{"formula": "ScZrIrCo", "sg": "F-43m", "xc": "PET-OMat-S (machine-learned potential)", "average volume per atom [Å³/atom]": 16.8}
{"formula": "Pd2Se3", "sg": "Cmcm", "xc": "HSE06+D3", "average volume per atom [Å³/atom]": 22.8}
{"formula": "Al4GaSb3Se3", "sg": "Pmm2", "xc": "PET-OMat-S (machine-learned potential)", "average volume per atom [Å³/atom]": 29.2}
{"formula": "InSb5Se4Te5", "sg": "Cm", "xc": "MACE-MPA-0+D3(BJ) (machine-learned potential)", "average volume per atom [Å³/atom]": 29.2}
{"formula": "TaCo2", "sg": "Fd-3m", "expt.": "volume 12.59 Å³/atom (diffraction)", "xc": "PET-OMat-S (machine-learned potential)", "average volume per atom [Å³/atom]": 12.6}
{"formula": "NbVS4", "sg": "C2/m", "xc": "rVV10", "average volume per atom [Å³/atom]": 18.9}
{"formula": "Cu2AlBS4", "sg": "I-4", "xc": "PET-MAD-S 1.6 (machine-learned potential)", "average volume per atom [Å³/atom]": 16.2}
{"formula": "BaThSb2", "sg": "R-3m", "xc": "PBEsol", "average volume per atom [Å³/atom]": 36.3}
{"formula": "UReB4", "sg": "Cmmm", "xc": "r2SCAN", "average volume per atom [Å³/atom]": 10.2}
{"formula": "V6Cr5In", "sg": "Immm", "xc": "r2SCAN", "average volume per atom [Å³/atom]": 13.0}
{"formula": "LuHf2In5", "sg": "Cmmm", "xc": "r2SCAN", "average volume per atom [Å³/atom]": 22.5}
{"formula": "Cu3Au2Sn", "sg": "C2", "xc": "HISS", "average volume per atom [Å³/atom]": 15.5}